DFT results

We ran DFT-HSE06 on monoclinic Cs3Rb2TlBr6 in C2/m and found that its calculated E_gap is 4.66 eV. When monoclinic Li3Mn2TaS6 in C2/m is calculated with DFT-HSE06, the calculated E_gap is 1.29 eV. We ran DFT-HSE06 on monoclinic Ba4CaCu2V4F28 in C2 and found that its calculated E_gap is 2.03 eV. We ran DFT-HSE06 on BaRuO4 in P21/c and found that its calculated E_gap is 2.50 eV. When orthorhombic Ti5Nb in Amm2 is calculated with DFT-r2SCAN, the calculated E_gap is 0.00 eV. We ran DFT-HSE06 on monoclinic WO(Se2O5)(SeO3) in Cc and found that its calculated E_gap is 3.57 eV. When monoclinic BiSb9 in Cm is calculated with DFT-HSE06, the calculated E_gap is 0.00 eV. When tetragonal RbPrTe4 in P4/nbm is calculated with DFT-HSE06 (remark: 4f levels left out), the calculated E_gap is 0.81 eV. We ran DFT-HSE06 on orthorhombic Ba5AuP2O in Cmc21 and found that its calculated E_gap is 0.00 eV. When CaMn2Si4O12 in P1 is calculated with DFT-HSE06, the calculated E_gap is 2.56 eV. We ran DFT-HSE06 on chalcopyrite CuAlS2 and found that its calculated E_gap is 3.16 eV. As measured, it has a band gap of 3.6 eV (chalcopyrite). When hexagonal Y3Mg3PdCu2 in P-62m is calculated with DFT-r2SCAN, the calculated E_gap is 0.00 eV. We ran DFT-r2SCAN on Ta2NbW3 in Cmmm and found that its calculated E_gap is 0.00 eV. We ran DFT-HSE06 on Ba4As2P in I-42d and found that its calculated E_gap is 0.00 eV. When orthorhombic Ti2Ge3Si in Pmma is calculated with DFT-HSE06, the calculated E_gap is 0.00 eV. When orthorhombic Ag2SnGeS4 in Pmn21 is calculated with DFT-HSE06, the calculated E_gap is 2.19 eV. We ran DFT-r2SCAN on tetragonal La2RhCu3Sb4 in P-4m2 and found that its calculated E_gap is 0.00 eV. When SrPd2S4 in P21/m is calculated with DFT-HSE06, the calculated E_gap is 1.72 eV. We ran DFT-HSE06 on trigonal KNpCl6 in P-31c and found that its calculated E_gap is 2.70 eV. We ran DFT-HSE06 on K4Er(P3O9)2Cl·3H2O in P63/m (remark: 4f levels left out) and found that its calculated E_gap is 6.49 eV. When tetragonal Ba3OsO7 in P4/mbm is calculated with DFT-HSE06, the calculated E_gap is 1.10 eV. We ran DFT-HSE06 on triclinic C28H16Br4N4 in P-1 and found that its calculated E_gap is 2.63 eV. We ran DFT-HSE06 on monoclinic C4H4Al2Br6N2 in P21/c and found that its calculated E_gap is 3.04 eV. We ran DFT-HSE06 on Mg2TaPd3Sb3 in Cc and found that its calculated E_gap is 0.60 eV. We ran DFT-HSE06 on hexagonal NaRaSb in P-62m and found that its calculated E_gap is 1.23 eV. We ran DFT-HSE06 on monoclinic La2TaVN5 in P21 and found that its calculated E_gap is 0.15 eV. When orthorhombic SrRuO3 in Pnma is calculated with DFT-r2SCAN, the calculated E_gap is 0.00 eV. Measurements on it find a band gap of 0 eV (a metal, no gap). When rhombohedral K3Na3HgF8 in R-3m is calculated with DFT-HSE06, the calculated E_gap is 5.13 eV. When orthorhombic K2PdO2 in Immm is calculated with DFT-HSE06, the calculated E_gap is 3.31 eV. We ran r²SCAN+rVV10 on AgUCl6 in C2/m and found that its calculated E_gap is 1.44 eV. When monoclinic ZnVSi2O6 in C2/c is calculated with DFT-HSE06, the calculated E_gap is 2.52 eV. When monoclinic ZnGaVO4 in C2/m is calculated with DFT-HSE06, the calculated E_gap is 2.78 eV.